When NbTiPb<sub>2</sub>O<sub>6</sub> in P4/mmm (-2.25% biaxial strain in the (001) plane) is calculated with DFT (PBE), the cell volume per atom is 12.7 Å³/atom. We ran GW (G0W0 from PBEsol) on ordered YIn<sub>0.5</sub>Ga<sub>0.5</sub>O<sub>3</sub> in P-6m2 and found that its calculated lowest direct bandgap is 4.207 eV. We ran DFT-LDA on CrBr<sub>2</sub> in C2/m (at 1.5 GPa) (remark: not the ground state; doubtful: it relaxed to a cell whose proportions differ from the given one's by over 8%) and found that its largest atomic spin magnetic moment is 4.008 Bohr magnetons. When Mo7CrN8 in P3m1 (+3.6% biaxial strain in the (0001) plane) is calculated with DFT (PBEsol) (remark: doubtful: the average over energy may be far from the value at the Fermi level itself, and can even change the other way), the density of electronic states g(E) within roughly 0.4 eV on either side of the Fermi level is 0.422 states/eV per atom. We ran PET-MAD-S 1.6+D3(BJ) (machine-learned potential) on PbSi4C5 in I-4m2 and found that its incompressibility is 191 GPa. We ran DFT (r2SCAN) on TlCu<sub>2</sub>Se<sub>2</sub>O<sub>10</sub> in C2/m and found that its magnetization M is 0.07 μ_B/atom. When Zn<sub>2</sub>HgSeTe<sub>2</sub> in P3m1 is calculated with DFT (PBEsol), the lattice constant a is 4.293 angstrom, the cell parameter along the c axis is 10.62 angstrom, the mass per unit volume is 6.519 g/cc, the average nearest-neighbor distance is 2.602 angstrom, the minimum distance from Hg to its nearest neighbors is 2.630 angstrom and the longest Hg bond length in the first coordination shell is 2.759 angstrom. When ordered SrHf<sub>0.5</sub>Ti<sub>0.5</sub>O<sub>3</sub> in P4mm is calculated with DFT (r2SCAN) (remark: doubtful), the average electron effective mass is 0.74 m_0. When luzonite-type In<sub>0.75</sub>Ga<sub>0.25</sub>As in P-43m is calculated with DFT (PBE) (remark: doubtful), the lowest optical-branch frequency at the BZ center (negative for an imaginary mode) is 51.03 cm-1. We ran DFT (r2SCAN) on Nb<sub>3</sub>HfO<sub>8</sub> in Pmmm (remark: doubtful: it includes the strain energy of another functional's geometry) and found that its enthalpy of formation is -2.95 eV atom⁻¹. When KLiH2Te2 in Pm is calculated with optB88-vdW, the calculated lowest direct bandgap is 2.194 eV. We ran DFT (PBE) on MoCrCa<sub>2</sub>O<sub>8</sub> in I-4m2 (remark: doubtful) and found that its average electron effective mass is 1.92 m_0. We ran revPBE on BaIn4Si3 in P4/mmm (+2.4% uniaxial strain along [100]) and found that its cell volume per atom is 27.3 Å³/atom. We ran DFT (PBEsol) on YAg3 in Fm-3m and found that its density of electronic states g(E) within roughly 0.2 eV on either side of the Fermi level is 0.602 states/eV per atom and its mean Fermi velocity ⟨v<sub>F</sub>⟩ is 6.098 10⁵ m/s. We ran DFT (PBEsol) on cubic perovskite TiPbO<sub>3</sub> (started as Pmmm) (remark: without LO-TO splitting) and found that its ω<sub>max</sub>(Γ) is 486 cm-1. In experiments on TiPbO3 (tetragonal perovskite, P4mm), the highest zone-centre phonon is 626.8 cm⁻¹ (ceramic, 300 K, unpolarised Raman). We ran DFT (PBEsol) on HfSi<sub>3</sub>O<sub>8</sub> in P2/m and found that its calculated lowest direct bandgap is 1.759 eV. We ran DFT (PBE) on MnReYbSb<sub>2</sub> in P3m1 (at 1 GPa) and found that its dilatation ΔV/V is -1.338 %. When CoPdSi4 in R-3m (-2% uniaxial strain along [0001]) is calculated with DFT (r2SCAN), the energy difference ΔE with respect to the unstrained lattice is 2.182 meV/atom and the uniaxial stress (+ tensile, − compressive) is -2.495 GPa. We ran LDA (VWN) on ordered Hf<sub>2</sub>Al<sub>0.5</sub>Ga<sub>0.5</sub> in I422 and found that its density of electronic states g(E) within roughly 0.4 eV on either side of the Fermi level is 0.994 states/eV per atom. When VTaCSi in R3m (at 15 GPa) is calculated with DFT (PBEsol), the density of electronic states g(E) within roughly 0.2 eV on either side of the Fermi level is 0.881 states/eV per atom and the mean Fermi velocity ⟨v<sub>F</sub>⟩ is 3.487 10⁵ m/s. We ran DFT-LDA on SbNiS<sub>3</sub> in C2/m (at 3 GPa) and found that its cell volume per atom is 17.6 Å³/atom. When SnInLiSb<sub>2</sub> in P-4m2 is calculated with SCAN (remark: doubtful: it includes the strain energy of another functional's geometry), the enthalpy of formation is -0.04 eV atom⁻¹. When CuSbCl<sub>4</sub> in P2/m is calculated with vdW-DF2 (remark: without LO-TO splitting), the ω<sub>max</sub>(Γ) is 253 cm-1. We ran HSE06@PBE on Sr<sub>2</sub>NaO<sub>6</sub>Cl in Fm-3m and found that its calculated lowest direct bandgap is 3.174 eV. When RhCoCuNi in Pmm2 (Pmm2 order with 100% unlike pairs) is calculated with AM05, the magnetization M is 0.84 μ_B/atom. We ran DFT (PBEsol) on PbIn<sub>2</sub>HgMg<sub>2</sub> in Pm (-3% biaxial strain in the (010) plane) and found that its lattice constant a is 6.379 angstrom, its b is 4.646 angstrom, its cell parameter along the c axis is 9.511 angstrom, its mass per unit volume is 8.087 g/cc, its average nearest-neighbor distance is 3.048 angstrom and its minimum distance from In to its nearest neighbors is 3.067 angstrom. When ordered ZnS<sub>0.5</sub>Se<sub>0.25</sub>Te<sub>0.25</sub> in P1 (P1 order with 58% unlike pairs) is calculated with DFT (PBE), the hole effective mass m<sub>h</sub>* harmonically averaged over directions is 0.261 m_0 and the total energy with respect to the Cm-ordered phase is 5.693 meV/atom. We ran DFT (r2SCAN) on Fe<sub>3</sub>Mn in Pm-3m and found that its mass per unit volume is 7.217 g/cc, its average nearest-neighbor distance is 2.625 angstrom, its lattice constant a is 3.713 angstrom and its mean distance d<sub>avg</sub> of the 12 nearest atoms from the Fe site is 2.625 angstrom. We ran DFT (PBE) on Na4Zn2CS2 in P4/mmm and found that its lowest optical-branch frequency at the BZ center (negative for an imaginary mode) is 51.51 cm-1. When GaScO<sub>3</sub> in Pnma (+1.5% uniaxial strain along [001], other dimensions held) is calculated with r2SCANh, the calculated lowest direct bandgap is 5.473 eV. When VMoSe4 in P-6m2 (at 6 GPa) is calculated with rev-vdW-DF2, the cell volume per atom is 18.3 Å³/atom. We ran optB88-vdW on WMo3S8 in P-6m2 and found that its calculated E<sub>g</sub> is 0.87 eV.